Calculated properties

Compound  Symmetry  Case  Method  Result  lab value
Sn4ZnPbS2Te4  Cm  -  r2SCAN  lowest optical phonon at the zone centre (negative if imaginary) 30.77 cm⁻¹  -
15R-SiC  R3m  at 5 GPa  r2SCAN  lowest optical phonon at the zone centre (negative if imaginary) 170.9 cm⁻¹; mean electronic relative permittivity 6.561; long-wavelength refractive index (mean over directions) 2.561; birefringence (extraordinary less ordinary index) 0.044  SiC (15-layer polytype, R3m): size of the birefringence 0.0474 (doped, at 584 nm, interference fringes in a prism); SiC (15R, R3m) at ambient pressure: electronic permittivity 6.52 (in the basal plane, 300 K), refractive index 2.65 (in the basal plane)
Ga3BP4  P-4m2  -  MACE-MPA-0+D3(BJ) (machine-learned potential)  lowest optical phonon at the zone centre (negative if imaginary) 77.98 cm⁻¹  -
cubic GaNiRuSc  F-43m  lattice parameters set to ScRuNiAl values  PET-OMat-S (machine-learned potential)  lowest optical phonon at the zone centre (negative if imaginary) 179.9 cm⁻¹  -
rhombohedral In6NP4As  R3  -  SevenNet-l3i5+D3(BJ) (machine-learned potential)  lowest optical phonon at the zone centre (negative if imaginary) 58.26 cm⁻¹  -
L12 InAg3  -  strained +5.4% in shear between [110] and [001]  PET-MAD-S 1.6 (machine-learned potential)  lowest optical phonon at the zone centre (negative if imaginary) 87.43 cm⁻¹  -
tetragonal InCuMg2Se4  I-42m  -  PBEsol  lowest optical phonon at the zone centre (negative if imaginary) 60.78 cm⁻¹  -
rhombohedral Zn3Mg2S3Se2  R3m  -  r2SCAN  lowest optical phonon at the zone centre (negative if imaginary) 35.77 cm⁻¹; mean lattice thermal conductivity at 300 K 9.956 W/(m K); lattice thermal conductivity across the c axis at 300 K 11.71 W/(m K); mean lattice thermal conductivity at 300 K with a single isotope of each element 10.39 W/(m K)  -
rock-salt InAs  -  uniaxial strain ∥ [110]: -4.5%  PBEsol  lowest optical phonon at the zone centre (negative if imaginary) 120.1 cm⁻¹  -
CuGeAsSe  R3m  -  SevenNet-l3i5 (machine-learned potential)  lowest optical phonon at the zone centre (negative if imaginary) 47.58 cm⁻¹  -
cubic PbCdRhIr  F-43m  lattice parameters set to IrRhCdGa values  PBEsol  lowest optical phonon at the zone centre (negative if imaginary) 158.6 cm⁻¹  -
trigonal Al3InN2P2  P3m1  -  HISS  lowest optical phonon at the zone centre (negative if imaginary) 82.81 cm⁻¹  -
infinite-layer CuCaO2  -  +2% strain along the [100] axis, no transverse cell relaxation  r2SCAN  lowest optical phonon at the zone centre (negative if imaginary) 136.0 cm⁻¹  -
hexagonal NbLiO2  P63/mmc  uniaxial strain ∥ [11-20]: -3%  PBEsol  lowest optical phonon at the zone centre (negative if imaginary) 69.29 cm⁻¹; mean electronic relative permittivity 8.479; long-wavelength refractive index (mean over directions) 2.912  -
tetragonal RbClF  I4/mmm  -  PET-MAD-S 1.6 (machine-learned potential)  lowest optical phonon at the zone centre (negative if imaginary) 44.71 cm⁻¹  -
tetragonal ZnMnV  I4mm  -  PBEsol  lowest optical phonon at the zone centre (negative if imaginary) 164.5 cm⁻¹  -